With r²SCAN, we obtain for tetragonal MgZr2Co2 in P4/mbm, #127 an unscreened Drude ħω_p of 2.43 eV, a minimum Drude plasma frequency over polarization directions of 2.31 eV, an energy of the lowest plasmon mode of 14.57 eV, a solar absorptance αs (opaque) of 43 %, a luminous transmittance of a 10 nm thick film of 21 % and a hyperbolic spectral bandwidth Δ(ħω) of 0.00 eV. With r²SCAN, we obtain for monoclinic AuZnSb2 in Cm, #8 a minimum Au–Zn interatomic distance of 2.60 Å, a minimum Zn–Sb interatomic distance of 2.62 Å and a minimum Au–Sb interatomic distance of 2.71 Å. With r²SCAN, we obtain for monoclinic Ti3Nb2In2 in C2/m, #12 a magnetic moment on the niobium atom of 0.16 Bohr magnetons. With r2SCAN+U, we obtain for hexagonal PuO(CO3) in P63/mmc, #194 a Bader partial charge averaged over Pu sites of 2.54 e, a Bader partial charge averaged over C sites of 2.36 e and a Bader partial charge averaged over O sites of -1.23 e. Calculations on tetragonal BaSrCu4V4O16 in I-42d, #122 with r2SCAN+U yield an E above hull of 7 meV per atom and a ρ_calc of 4.75 g cm⁻³. Calculations on rhombohedral In3CrF6 in R-3, #148 with r2SCAN+U yield a mean In Bader volume of 24.7 Å³, a mean Cr Bader volume of 7.5 Å³ and a mean F Bader volume of 13.8 Å³. Calculations on Zr3Zn2 in P4/mmm with r²SCAN yield a reflectance (λ = 450 nm) of 54 %, a reflectance (λ = 550 nm) of 55 %, a reflectance (λ = 633 nm) of 55 % and a reflectance (λ = 650 nm) of 54 %. With r2SCAN+rVV10, we obtain for rhombohedral TeSe2 in R-3m, #166 an E above hull of 19 meV per atom, a cohesive energy of 2.63 eV/atom, a ρ_calc of 5.64 g cm⁻³ and a heat of formation with spin-orbit effects included of 0.016 eV/atom. With r²SCAN, we obtain for orthorhombic Ca5Mg3 in Cmmm, #65 an unscreened Drude ħω_p of 3.37 eV, a minimum Drude plasma frequency over polarization directions of 3.10 eV, an energy of the lowest plasmon mode of 9.33 eV, a −ε′/ε″ (633 nm) of 2.4, a solar absorptance αs (opaque) of 25 % and a luminous transmittance of a 10 nm thick film of 57 %. With r2SCAN+SOC, we obtain for rhombohedral Cs3Tl3SrBr8 in R-3m, #166 a valence-band spin splitting Δv of 0.00 meV, a VB spin-splitting coefficient α of 0.00 eV Å, a spin-orbit-induced spin splitting in the conduction band of 0.00 meV and a conduction-band spin-splitting coefficient α of 0.00 eV Å. With r²SCAN, we obtain for monoclinic lithium indium molybdate in P21/c, #14 an E_form of -2.1 eV/atom. Calculations on orthorhombic Ca3Ti2O7 in Cmcm, #63 with r²SCAN yield a computed minimum direct band gap of 2.71 eV. Experiment gives Ca3Ti2O7 (Cmc21) a band gap of 3.94 eV (single crystal, 300 K, optical absorption). Calculations on monoclinic CaZnTi2O6 in C2/c, #15 with r²SCAN yield a 3d orbital population per Zn atom (occupied states) of 9.9, an occupied Zn 3d band centre relative to the VBM of -4.19 eV, a 3d orbital population per Ti atom (occupied states) of 2.0, an occupied Ti 3d band centre relative to the VBM of -2.77 eV, a 2p orbital population per O atom (occupied states) of 5.0 and an occupied O 2p band centre relative to the VBM of -2.05 eV. Calculations on orthorhombic Zr4GeP2 in Cmcm, #63 with r²SCAN yield an E_form of -1.2 eV/atom. Calculations on monoclinic Fe2Co3Pt4 in C2/m, #12 with r²SCAN yield an E_form of -0.2 eV/atom. With r2SCAN+SOC, we obtain for monoclinic SrAl2H8 in C2/m, #12 a valence-band spin splitting Δv of 0.00 meV, a VB spin-splitting coefficient α of 0.00 eV Å, a spin-orbit-induced spin splitting in the conduction band of 0.00 meV and a conduction-band spin-splitting coefficient α of 0.00 eV Å. With r²SCAN, we obtain for tetragonal Sr2Pt4Sn3Ge in P-4m2, #115 a hyperbolic spectral bandwidth Δ(ħω) of 0.00 eV and an average imaginary part of the interband relative permittivity (800–2500 nm) of 40. With r2SCAN+U, we obtain for cubic Mn2Rh2O7 in Fd-3m, #227 an optical absorption per unit volume of a small spherical particle in water between 400 and 700 nm of 19 μm²/μm³ and an optical absorption per unit volume of a small spherical particle in water between 700 and 1350 nm of 15 μm²/μm³. Calculations on triclinic C9H13FN6O3 in P-1, #2 with r2SCAN+rVV10 yield a conduction-band effective mass at 15° from the a axis of 1.5 m₀, an effective electron mass at 13° to the ab-plane normal of 6.5 m₀ and an effective mass of electrons at an angle of 11° to the crystallographic b axis of 13 m₀. With r²SCAN, we obtain for Sr3CeNp2N6 in C2/m a 5f orbital population per Np atom (occupied states) of 3.8, an occupied Np 5f band centre relative to the VBM of -0.86 eV, a 2p orbital population per N atom (occupied states) of 4.2 and an occupied N 2p band centre relative to the VBM of -2.38 eV. Calculations on tetragonal BaRhPdSn2 in P4/nmm, #129 with r²SCAN yield a mean Ba Bader volume of 25.7 Å³, a mean Rh Bader volume of 22.7 Å³, a mean Pd Bader volume of 24.3 Å³ and a mean Sn Bader volume of 23.4 Å³. With r2SCAN+rVV10 shifted to the HSE06 gap, we obtain for orthorhombic K2CaZnAs2 in Ibam, #72 a refractive index n (λ → ∞) of 2.65, a high-frequency relative permittivity of 7.01, a refractive index at 589 nm of 3.23, a zero-frequency electronic birefringence Δn(0) of 0.192, a birefringence at 589 nm of 0.178 and a lowest photon energy with direct absorption coefficient α_dir ≥ 1 μm⁻¹ of 1.93 eV. Calculations on orthorhombic Ba2Nb2O7 in Cmc21, #36 with r²SCAN yield an effective hole mass parallel to a of 1.2 m₀. Calculations on trigonal Rb3CaMn2F9 in P-3m1, #164 with r2SCAN+U yield a mean atomic volume of 16 Å³/atom.